DFT results

Mo1 S2 Se2 W1, 2D form, uniaxially strained by +3.2% along a shortest lattice vector, transverse dimensions unchanged / DFT (r2SCAN) / lowest q = 0 optical phonon frequency ν_opt (minus sign if imaginary) 115.3 cm^-1
Si3C5 [P-43m], -2.25% biaxial strain in the (001) plane, other dimensions held / Tersoff (force field) / lowest q = 0 optical phonon frequency ν_opt (minus sign if imaginary) 741.9 cm^-1
CrMnPGe [P3m1] / PET-OMat-S (machine-learned potential) (remark: not the ground state) / lowest q = 0 optical phonon frequency ν_opt (minus sign if imaginary) 166.7 cm^-1
1T-titanium diselenide, (0001) biaxial strain, ε = -2.4% / r2SCAN+rVV10 / lowest q = 0 optical phonon frequency ν_opt (minus sign if imaginary) 144.7 cm^-1
I2 K1 Tl1 [P-3m1] / DFT-PBE / lowest q = 0 optical phonon frequency ν_opt (minus sign if imaginary) 32.57 cm^-1 / mean electronic dielectric constant ε_∞ 3.829
Ruddlesden-Popper strontium orthotitanate, (110) biaxial strain, ε = +2% / DFT-PBE / lowest q = 0 optical phonon frequency ν_opt (minus sign if imaginary) 39.43 cm^-1 / mean electronic dielectric constant ε_∞ 5.010 / direction-averaged n(0) 2.238; vs measured: unstrained Sr2TiO4 (I4/mmm): electronic permittivity = 4.5 (powder, infrared reflectivity fit)
Al2 K1 Na1 Te4 [I422], +1.5% axial strain in the [001] direction / DFT-PBEsol / lowest q = 0 optical phonon frequency ν_opt (minus sign if imaginary) 48.91 cm^-1
ZrTiO4 [I-4m2], +1% uniaxial strain along [110], other dimensions held / rigid-ion Morse (force field) / lowest q = 0 optical phonon frequency ν_opt (minus sign if imaginary) 202.2 cm^-1